Computed values

crystal  symmetry  functional  result  lab value
sodium aluminum silicide NaAlSi  P4/nmm  r2SCAN  lowest optical phonon frequency at Γ (imaginary shown as negative) 107.6 cm-1  -
scandium rhodium antimonide ScRh5Sb  P4/mmm  PET-MAD-S 1.6 (machine-learned potential)  lowest optical phonon frequency at Γ (imaginary shown as negative) 89.54 cm-1  -
lanthanum bismuth oxide LaBiO3  P-3m1  MACE-MPA-0 (machine-learned potential)  lowest optical phonon frequency at Γ (imaginary shown as negative) 28.76 cm-1  -
cesium rubidium palladium silicide CsRbPdSi2  P3m1  LDA  lowest optical phonon frequency at Γ (imaginary shown as negative) 19.27 cm-1  -
intermetallic Mg6Rh2Pt  P-3m1  PBEsol  lowest optical phonon frequency at Γ (imaginary shown as negative) 68.66 cm-1; reflectance at 589 nm 53.92 %; n at 589 nm 2.408; k at 589 nm 3.048; k at 193 nm 1.552  -
LaY5As6  C2/m  PET-MAD-S 1.6 (machine-learned potential)  lowest optical phonon frequency at Γ (imaginary shown as negative) 103.0 cm-1  -
PbSiO3  P2/c  PBEsol  lowest optical phonon frequency at Γ (imaginary shown as negative) 24.82 cm-1; ⟨ε_∞⟩ 3.976; directionally averaged long-wavelength refractive index 1.994  refractive index = 1.968 (at 589 nm, greatest principal value)
mercury lead selenide HgPbSe  P4/nmm  PET-OMat-S (machine-learned potential)  lowest optical phonon frequency at Γ (imaginary shown as negative) 13.43 cm-1  -
Ba4BiO6  R-3c  MACE-MPA-0 (machine-learned potential)  lowest optical phonon frequency at Γ (imaginary shown as negative) -133.2 cm-1  -
barium copper sulfide BaCu2S4  I41/a  MACE-MPA-0 (machine-learned potential)  lowest optical phonon frequency at Γ (imaginary shown as negative) 37.30 cm-1  -
La6C2SnSb  Fm-3m  PBEsol  lowest optical phonon frequency at Γ (imaginary shown as negative) 37.94 cm-1  -
intermetallic HfPd4Zn  F-43m  PET-OMat-S (machine-learned potential)  lowest optical phonon frequency at Γ (imaginary shown as negative) -86.95 cm-1  -